First-principles data

aluminum arsenide
functional: PBE0@PBE
theoretical band gap E$_{g}$: 2.8 eV
experiment: band gap = 2.16 eV (298 K)

rutile germanium dioxide [P4$_{2}$/mnm], under uniaxial strain of -0.75% in the [110] direction
functional: TASK
theoretical band gap E$_{g}$: 2.6 eV
experiment: unstrained GeO2 (rutile, P42/mnm): band gap = 4.68 eV

hexagonal dicobalt silicide [P6$_{3}$/mmc]
functional: vdW-DF-cx
theoretical band gap E$_{g}$: 0.0 eV
experiment: Co2Si (Pnma): band gap = 0 eV (metallic, no gap)

trigonal In$_{3}$GaSe$_{3}$S [P3m1], (0001) biaxial strain, ε = +1.6%
functional: PBE+D3(BJ)
remark: doubtful: the gap is so narrow that the bands may be crossed or inverted
theoretical band gap E$_{g}$: 0.1 eV

aluminum monoselenide, freestanding sheet
functional: DFT-LDA
theoretical band gap E$_{g}$: 2.0 eV

Sn2Ge3S2Te3 [Cm], -2.4% uniaxial strain along [010]
functional: GGA-PBEsol
remark: doubtful: the gap is so narrow that the bands may be crossed or inverted
theoretical band gap E$_{g}$: 0.1 eV

tetragonal CoCuMo$_{2}$ [P4/mmm]
functional: GGA-PBE
theoretical band gap E$_{g}$: 0.0 eV

FeNiTe2 [P-3m1], -3% biaxial strain in the (10-10) plane
functional: GGA-PBE
theoretical band gap E$_{g}$: 0.0 eV

orthorhombic Ba$_{2}$SnTiO$_{6}$ [Amm2]
functional: GW (G0W0 from PBE)
theoretical band gap E$_{g}$: 3.8 eV

hexagonal CaIn$_{2}$ [P6$_{3}$/mmc], (0001) biaxial strain, ε = -2.4%
functional: r²SCAN
theoretical band gap E$_{g}$: 0.0 eV

trigonal InGaN$_{2}$ [P3m1], under uniaxial strain of -1.5% in the [11$\bar{2}$0] direction
functional: GW (G0W0 from PBE)
theoretical band gap E$_{g}$: 0.8 eV
experiment: In0.5Ga0.5N (alloy, wurtzite, P63mc): band gap = 1.75 eV (film, 295 K, optical absorption)

rhombohedral In$_{4}$Al$_{3}$P$_{3}$As$_{4}$ [R3m], (0001) biaxial strain, ε = -1%
functional: GGA-PBE
theoretical band gap E$_{g}$: 0.3 eV

B6PN5 [P31m]
functional: PBE0
theoretical band gap E$_{g}$: 5.5 eV

orthorhombic InAl$_{5}$P$_{2}$As$_{4}$ [Pmm2]
functional: GW (G0W0 from PBE)
theoretical band gap E$_{g}$: 1.8 eV

monoclinic Ta$_{2}$NbVO$_{10}$ [Pm], under uniaxial strain of +0.75% in the [001] direction
functional: HSEsol
theoretical band gap E$_{g}$: 2.9 eV

hexagonal lithium arsenide [P6$_{3}$/mmc], using the Li$_{3}$Sb cell parameters
functional: HSE06@PBE
theoretical band gap E$_{g}$: 1.5 eV